According to PBE, a Ga3AlAs4(010) slab (Cm, #8) (4.1 Å thick film) has an E_vac − E_VBM of 5.57 eV.
At the r²SCAN level, a CoPd2Ni(110) slab (Pmm2, #25) (6.4 Å thick film) shows a calculated band gap Eg of 0.00 eV.
According to LDA, a 2D slab of Sb2SeTe2 (R3m, #160) (1 ML) (remark: doubtful) has an E_vac − E_VBM of 5.14 eV.
According to rev-vdW-DF2, a 2D slab of B2CTe (R3m, #160) (4-layer stack) has an average DOS within approximately ±0.2 eV of the Fermi level of 0.228 states/eV per atom.
At the SevenNet-l3i5 (machine-learned potential) level, MgZn2HgTe4 (I-42m, #121) shows a volume per atom of 32.5 Å3/atom.
At the PBEsol+D3(BJ) level, the (11-20) surface of Al2NP (P3m1) (6.9 Å film) shows a CBM depth below vacuum of 3.72 eV.
At the Stillinger-Weber (force field) level, the (11-20) surface of ZnCd2Se2Te (P3m1) (8.8 Å film) shows an E_surf of 0.76 J m-2.
At the rev-vdW-DF2 level, a neutral missing Ru atom in LaRu2Si2 (I4/mmm, #139) (calculated in a cell of 25 atoms) shows an average DOS within approximately ±0.4 eV of the Fermi level of 0.547 states/eV per atom.
According to PET-MAD-S 1.6 (machine-learned potential), Bi substituting for Ti in 1T-TiS2 (P-3m1) (1 in 9) (remark: doubtful: it includes the strain energy of another functional's geometry) has a ΔE_sub of 4.78 eV.
According to PBE+D3(BJ), a 2D slab of NbW2S3Se3 (Cm, #8) (2-layer stack) has a nearest-neighbor distance averaged over all atoms of 2.454 Å, a vertical distance between the top and bottom atoms of 9.608 Å and a mean interlayer spacing ⟨d⟩ of 6.120 Å.
At the PBE0@PBE level, a 2D slab of Hf2Se3S (Cm, #8) (1 ML) shows a calculated band gap Eg of 2.00 eV. Measurements on bulk Hf2Se3S (alloy, P-3m1) find a band gap of 1.35 eV (300 K, optical absorption edge).
At the PBEsol level, a TaNbO5(010) slab (Cm, #8) (7.7 Å thick film) shows an E_vac − E_VBM of 6.32 eV.